Calculated properties

According to DFT-LDA, Ba2 O6 Sn1 Ti1 (#225) (remark: doubtful: it includes the strain energy of another functional's geometry) has a ΔHf of -3.06 eV per atom.
According to MS2, Ge3 Hf1 Si3 W2 (#107) (on the lattice of VW2Ge3Si3) has a density of states within about 0.2 eV of the Fermi energy of 0.192 states/eV per atom.
At the PET-MAD-S 1.6 (machine-learned potential) level, Au1 Na2 Sn1 (#216) (remark: without LO-TO splitting) shows a highest optical phonon frequency at Γ of 207 cm-1.
According to DFT (PBE), Ga2 P1 Sb1 (#156) has a V/N of 25.3 A^3/atom.
At the DFT (PBEsol) level, Al1 Ga1 In2 Se6 (#187) (at 0.5 GPa) shows a V/N of 24.1 A^3/atom.
According to DFT-LDA, In2GaAlS6 (Cm) has a harmonic mean of the directional hole effective masses of 0.962 m₀.
At the PET-MAD-S 1.6 (machine-learned potential) level, Hg2 S1 Se1 (#156) (-3.6% biaxial strain in the (0001) plane) shows a lowest q = 0 optical phonon frequency ν_opt (minus sign if imaginary) of 17.48 cm-1.
At the DFT (PBEsol) level, B12 Gd1 La1 (#225) (+2% uniaxial strain along [110]) shows a volumetric mass density of 5.048 g/cc, an average nearest-neighbor distance of 1.837 Å, a minimum first-shell coordination distance d_min of B of 1.637 Å, a distance from B to its farthest first-shell neighbor of 1.760 Å and a mean strain normal to the load axis of -0.564 %.
According to DFT (r2SCAN), hcp Cd has a lowest q = 0 optical phonon frequency ν_opt (minus sign if imaginary) of 36.47 cm-1.
According to DFT-LDA, Fe3 Ni3 Se8 (#12) (-4.5% biaxial strain in the (001) plane, other dimensions held) has a density of states within about 0.4 eV of the Fermi energy of 0.751 states/eV per atom, a spin polarization near the Fermi level of -2.32 %, a largest on-site spin moment of 0.237 Bohr magnetons and a mean in-plane stress σ∥ (positive = tensile) of -16.33 GPa.
At the HSEsol level, a 2D form of Bi1 Cl4 Li1 shows a CBM depth below vacuum of 4.37 eV.
At the DFT (PBE) level, B4 Cd1 Fe4 Pb1 (#65) (at 16 GPa) shows a cell length a of 2.907 Å, a unit-cell edge length b of 12.43 Å, a unit-cell edge length c of 5.613 Å, a volumetric mass density of 9.603 g/cc, an average nearest-neighbor distance of 2.051 Å and a minimum first-shell coordination distance d_min of B of 1.711 Å.
According to PBE+D4, rock-salt CsBr (-4.5% biaxial strain in the (001) plane, other dimensions held) (remark: without LO-TO splitting) has a highest optical phonon frequency at Γ of 99 cm-1. In experiments on unstrained CsBr (Pm-3m), the highest zone-centre phonon is 76.39 cm⁻¹ (measured phonon dispersion).
According to rigid-ion Morse (force field), SnSiO4 (Cmmm) (-1% biaxial strain in the (001) plane) has a strain energy of 3.116 meV per atom and a mean in-plane stress σ∥ (positive = tensile) of -5.033 GPa.
At the GW (G₀W₀@PBE) level, Ga1 In3 S2 Se2 (#156) (-3% biaxial strain in the (0001) plane) shows a calculated band gap of 1.91 eV.
According to DFT (PBE), Ru1 Te1 Ti1 (#216) (on the lattice of TiFeTe) has a bulk elastic modulus of 254 GPa.
At the HSE06@PBE level, a 2D form of Ga1 Te1 (+3% biaxial strain in its plane) shows a calculated minimum direct band gap of 2.009 eV.
According to DFT (r2SCAN), Cu2 O2 Pb1 (#15) (-0.75% biaxial strain in the (010) plane) has a cell length a of 8.085 Å, a unit-cell edge length b of 8.430 Å, a unit-cell edge length c of 5.961 Å, a volumetric mass density of 8.108 g/cc, an average nearest-neighbor distance of 1.933 Å and a minimum first-shell coordination distance d_min of Pb of 2.277 Å. When Cu2 O2 Pb1 (C2/c) is measured, a = 8.223, b = 8.289, c = 6.015 Å (diffraction, on the paper's own axes).
At the BLYP level, Nb1 O5 Ta1 (#12) (-2% uniaxial strain along [010]) shows a calculated band gap of 2.00 eV.
According to Stillinger-Weber (force field), CdZn2S3 (I-4m2) (+1% biaxial strain in the (001) plane) has a strain energy of 1.662 meV per atom and a mean in-plane stress σ∥ (positive = tensile) of 1.228 GPa.
At the PET-OMAD-S (machine-learned potential) level, Ba2 Ca1 Nb3 O9 (#65) (+2% uniaxial strain along [100]) shows a strain energy of 2.987 meV per atom and a uniaxial stress (tension positive) of 3.675 GPa.
According to DFT-LDA, Hf1 O6 Pb1 Sr1 Ti1 (#82) has a cell length a of 5.568 Å, a unit-cell edge length c of 8.008 Å, a volumetric mass density of 8.256 g/cc and an average nearest-neighbor distance of 2.085 Å.
According to HSE06@PBE, Al1 Au1 Cl4 (#12) has a calculated minimum direct band gap of 3.141 eV.
According to DFT (PBEsol), In3AlN3Sb (Pmm2) has a ΔHf of 0.00 eV per atom.